First-principles data

Task: estimate the DFT (PBEsol) result for Co2Pt3Si10 (I4/mmm) ((001) plane strained biaxially by +1.2%).
Answer: volume per atom 14.5 Å^3/atom

Task: estimate the GFN1-xTB (tight binding) result for WS3 (Pm-3m) (+4.5% (001) biaxial strain, out-of-plane dimension fixed) (remark: without LO-TO splitting).
Answer: maximum zone-center phonon frequency (no LO-TO splitting) 395 cm^-1

In experiments on unstrained Mg3Au (DO18, P63/mmc), a = 4.64, c = 8.46 Å.
Task: estimate the DFT (PBE) result for Mg3Au (P6_3/mmc) ((0001) plane strained biaxially by +0.8%).
Answer: lattice parameter a 4.744 angstrom, c-axis lattice parameter 8.504 angstrom, ρ_calc 5.407 g/cm3, mean nearest-neighbour distance 2.758 angstrom, minimum first-shell distance around Mg 2.739 angstrom and d_max from Mg to its first coordination shell 3.111 angstrom

Experiment gives ZrSiO4 (I41/amd) a formation enthalpy of -2024 kJ/mol (298 K, NIST-JANAF thermochemical tables).
Task: estimate the DFT (PBEsol) result for ZrSiO4 (P4/nbm).
Answer: E_f -3.14 eV per atom

Q: What does DFT (PBEsol) give for LiAgF4 (P2_1/c) ([100] axis strained uniaxially by +3%) (remark: doubtful)?
A: The hole effective mass (harmonic mean over directions) is 4.680 m0.

Experimentally, MgO (Fm-3m) has a volume of 9.31 Å³/atom (296 K, diffraction).
Task: estimate the rigid-ion Morse (force field) result for MgO (F-43m).
Answer: volume per atom 12.1 Å^3/atom

Task: estimate the r2SCAN+rVV10 result for YAl4GaN6 (P3m1) (remark: doubtful).
Answer: electron effective mass 0.38 m0

Experiment gives MgAg (Pm-3m) a bulk modulus of 64.8 GPa (beta', single crystal, 350 K, from single-crystal elastic constants).
Q: What does PET-OMat-S (machine-learned potential) give for CsCl-type MgAg?
A: The compression modulus is 62 GPa.